DFT results

MnSc2GeC (P4/mmm, No. 123); r²SCAN; volume-normalized absorption cross section of a small nanosphere in water (400–700 nm): 14 μm²/μm³; volume-normalized absorption cross section of a small nanosphere in water (700–1350 nm): 5.7 μm²/μm³
Ag4PtBa7 (Cm, No. 8); r²SCAN; 5p-projected electron count per Ba site in the occupied bands: 6.0; barium 5p band centre (filled states only, Fermi level at zero): -14.45 eV; 5d-projected electron count per Pt site in the occupied bands: 9.5; platinum 5d band centre (filled states only, Fermi level at zero): -2.97 eV; 4d-projected electron count per Ag site in the occupied bands: 9.9; silver 4d band centre (filled states only, Fermi level at zero): -5.00 eV
dicalcium nitride (P-3m1, No. 164); r2SCAN+rVV10; plasma energy: 2.87 eV; v_F,rms: 5.42 ×10⁵ m/s; interconnect figure of merit ρλ: 32.3 ×10⁻¹⁶ Ω m²; minimum plasma frequency: 0.94 eV; maximum plasma frequency: 3.45 eV; resistivity × MFP along the best axis: 22.3 ×10⁻¹⁶ Ω m² [experiment: Ca2N (R-3m): plasma energy 2.78 eV (Drude-Lorentz fit to reflectivity)]
PtSnSi (R-3m); r²SCAN; ρλ along the worst axis: 17.9 ×10⁻¹⁶ Ω m²
Y2Al3 (Immm); r²SCAN; 4d-projected electron count per Y site in the occupied bands: 2.1; yttrium 4d band centre (filled states only, Fermi level at zero): -1.52 eV; 3p-projected electron count per Al site in the occupied bands: 2.3; aluminum 3p band centre (filled states only, Fermi level at zero): -2.53 eV
InNb2Ti2 (C2/m, No. 12); r²SCAN; average Bader volume of Ti: 13.6 Å³; average Bader volume of Nb: 20.2 Å³; average Bader volume of In: 24.8 Å³
YBa2TlF8 (I-4m2, No. 119); HSE06; calculated min. direct gap: 6.01 eV; calculated band gap with SOC: 5.67 eV; calculated smallest same-k valence-to-conduction gap with SOC: 5.82 eV
TlAgF4 (Cmmm); r2SCAN shifted to the HSE06 gap; n(0): 1.89; electronic dielectric constant: 3.56; index of refraction n for 589 nm light: 2.05; birefringence in the long-wavelength limit: 0.220; double refraction for 589 nm light: 0.264; direct absorption onset at α = 1 μm⁻¹: 1.53 eV
C14H15NO3 (P21); r2SCAN+rVV10; average volume per atom: 9.0 Å3/atom
Ni5B16 (Pmma, No. 51); r²SCAN; volume-normalized absorption cross section of a small nanosphere in water (400–700 nm): 16 μm²/μm³; volume-normalized absorption cross section of a small nanosphere in water (700–1350 nm): 5.6 μm²/μm³
Rh4Sr3Ge4 (Immm, No. 71); r²SCAN; volume-normalized absorption cross section of a small nanosphere in water (400–700 nm): 22 μm²/μm³; volume-normalized absorption cross section of a small nanosphere in water (700–1350 nm): 5.2 μm²/μm³
K2NdHoTe4 (P2/m); r2SCAN+rVV10; ΔE_f: -1.66 eV per atom